{"compound": "cubic PSN", "space_group": "Fm-3m, cubic", "method": "SCAN", "computed energy gap [eV]": 2.9, "lab value": "Pb2ScNbO6 (alloy, Pm-3m): band gap 3.2 eV (optical absorption edge)"}
{"compound": "4H-metallic silver", "space_group": "P6_3/mmc, hexagonal", "system": "-1.2% (0001) biaxial strain", "method": "vdW-DF-cx", "remark": "doubtful", "elastic strain energy [meV/atom]": 3.920}
{"compound": "orthorhombic ordered AlP0.25As0.75", "space_group": "Amm2, orthorhombic", "system": "[001], [010] shear strain component = +3.6%", "method": "PBEsol", "elastic strain energy [meV/atom]": 4.791, "shear stress τ [GPa]": 1.916}
{"compound": "IrCu2Al3", "space_group": "Cmmm", "system": "+1.2% biaxial strain in the (001) plane", "method": "LDA", "near-Fermi-level density of states (DOS, window half-width ≈ 0.2 eV) [states/eV per atom]": 0.248, "elastic strain energy [meV/atom]": 1.938, "mean in-plane normal stress in the tension-positive convention [GPa]": 1.940}
{"compound": "trigonal AlGa2N3", "space_group": "P3m1, trigonal", "method": "PBEsol", "cell volume per atom [Å^3/atom]": 11}
{"compound": "orthorhombic TaBiSr2O6", "space_group": "Amm2, orthorhombic", "method": "r2SCAN", "computed energy gap [eV]": 1.5}
{"compound": "tetragonal LiCo4PBi2", "space_group": "P4/mmm, tetragonal", "method": "PBEsol", "remark": "doubtful", "total magnetic moment per atom [Bohr magnetons per atom]": 0.0}
{"compound": "Sn2ZrTiO6", "space_group": "P4/mmm", "method": "PBEsol", "computed smallest valence-to-conduction band gap at the same k-point [eV]": 1.139}